Computed values

DFT-PBE gives Cl6Cs2HgPd in No. 139 a ΔEf of -1.22 eV/atom.
DFT (LDA) predicts that Hg substituting for Ga (site 3 of 3) in Ga3AlN3P in P3m1 (1 in 12) (remark: doubtful: it includes the strain energy of another functional's geometry) has a substitution energy E_sub of 2.13 eV.
TPSS predicts that the (11-20) surface of Al3P2As in P3m1 (9.8 Å film) has an electron affinity χ of 4.68 eV.
DFT-PBE predicts that a neutral Ti interstitial in FeB-type TiSi in Pnma (32-atom cell, Ti-rich) has a ΔEf of 5.22 eV.
hybrid DFT (HSE06) gives the w-InN (10-10) surface (12.3 Å film) a calculated minimum vertical band gap of 0.908 eV. In the lab, bulk InN (P63mc) shows a band gap of 0.7 eV (300 K, direct).
DFT (LDA) predicts that the Cu2Sb-type AlGeMn (100) surface (3.8 Å film) has a work function of 4.39 eV.
PET-MAD-S 1.6+D3(BJ) (machine-learned potential) gives the (11-20) surface of Ga2PAs in P3m1 (3.9 Å film) a surface energy γ of 0.71 J/m^2.
PET-OMAD-S (machine-learned potential) gives wolframite-type O4ScTa a mean atomic volume of 11.5 A^3/atom.
hybrid DFT (HSE06) predicts that the ordered CdSe0.4Te0.6 (010) surface in No. 8 (9.1 Å film) has an IP of 6.01 eV.
DFT-PBEsol predicts that the neutral sulfur vacancy (VS) in rock salt BaS (32-atom cell) (remark: doubtful: the moment doesn't fit the electron count, so bands are partly filled on this k-mesh) has a net μ_spin per cell of 0.750 μB and a largest local spin magnetic moment μ_spin of 0.015 μB.
hybrid DFT (HSE06) gives the cubic AsGa (110) surface (4.0 Å film) a calculated minimum vertical band gap of 2.514 eV. Measurements on bulk AsGa (sphalerite, F-43m) find a band gap of 1.43 eV (at Γ).
mBJ gives the neutral aluminum vacancy (VAl) (site 1 of 4) in ordered Ga0.2Al0.8P0.8As0.2 in No. 8 (30-atom cell) a net μ_spin per cell of 3 μB and a largest local spin magnetic moment μ_spin of 0.332 μB.
HSE06@PBE predicts that Al2GaP3 in No. 119 has a calculated minimum vertical band gap of 2.594 eV.
DFT-PBE gives the CoFe (100) surface in No. 65 (9.7 Å film) a work function of 3.41 eV.
DFT-PBEsol predicts that ordered KMgSb0.5As0.5 in No. 74 has a mean atomic volume of 29.0 A^3/atom.
B3LYP+D3(BJ) gives K2Sb2HfS6 in P-3 a calculated minimum vertical band gap of 2.966 eV.
revPBE+D3(BJ) predicts that CdMgO6Zn4 in No. 5 (remark: doubtful: it includes the strain energy of another functional's geometry) has a ΔEf of -1.47 eV/atom.
DFT (r2SCAN) gives C3Ta4 in No. 160 a cell length a of 3.121 Å and a unit-cell edge length c of 30.69 Å.
MEAM (force field) gives FeCoNi in Imm2 (remark: without LO-TO splitting) a top zone-centre optical mode of 286 cm⁻¹.
DFT-PBEsol gives the NiPt (10-10) surface in No. 166 (6.2 Å film) a surface energy γ of 2.29 J/m^2.
PBE+D3(BJ) predicts that a sheet of PtTe in R-3m (1 layer) has an average distance from each atom to its closest neighbor of 2.606 Å, a z_max − z_min of the atomic positions of 4.065 Å and a cell length a of 3.929 Å.
DFT (LDA) gives the AlN3Sc2 (010) surface in No. 71 (8.9 Å film) an electron affinity χ of 3.67 eV.
vdW-DF gives the ordered Ga0.8Al0.2As (010) surface in No. 8 (8.2 Å film) an electron affinity χ of 3.79 eV.
DFT-PBE gives the (100) surface of TiO2(B) in C2/m (5.9 Å film) a calculated band gap Eg of 3.31 eV. In the lab, TiO2 (TiO2 (B), C2/m) shows a band gap of 3.0 eV (n-type).
DFT-PBEsol predicts that a substitutional indium impurity at the silicon site (InSi) in Fe2Si2Y in No. 139 (1 in 10) has a density of states within about 0.4 eV of the Fermi energy of 0.882 states/eV per atom, a spin polarization near the Fermi level of -26.34 %, a net μ_spin per cell of 3.715 μB and a largest local spin magnetic moment μ_spin of 0.681 μB.
HSE06@PBE gives the CaF2 (010) surface in No. 26 (4.2 Å film) a calculated minimum vertical band gap of 8.368 eV. In the lab, bulk CaF2 (Fm-3m) shows a smallest direct gap of 12.1 eV (far-UV reflectance).
DFT (r2SCAN) gives a (010) film of CoCuSi2 (about 11 Å thick (on the ordered crystal's own axes), with Li for the outermost Cu) a density of states within about 0.2 eV of the Fermi energy of 0.379 states/eV per atom.
hybrid DFT (HSE06) predicts that an atomically thin sheet of BrLiO4 has an electron affinity χ of 4.19 eV.
DFT-PBE predicts that the (11-20) surface of CoPtNi in P3m1 (4.0 Å film) has an average distance from each atom to its closest neighbor of 2.413 Å, a film thickness t from the outermost nuclear positions of 2.708 Å and a shortest interatomic distance of 2.234 Å.
DFT-PBE gives ordered Hf0.25Zr0.25Ti0.5O2 in No. 119 a mean atomic volume of 12.4 A^3/atom.
RPBE gives CsFLaN in No. 160 an elastic stiffness c33 of 71.10 GPa and an elastic stiffness c44 of 12.69 GPa.
DFT-PBEsol gives MnFe2Ni9 in P4/mmm a cell length a of 3.496 Å and a unit-cell edge length c of 10.49 Å.